Simulation summary

Calculations on NaBeAs (space group P63/mmc) with r2SCAN yield an average volume per atom of 18.8 Å^3/atom. Experimentally, it has a volume of 18.85 Å³/atom (diffraction). With HSE06, we obtain for cubic cesium lead fluoride a calculated min. direct gap of 3.791 eV.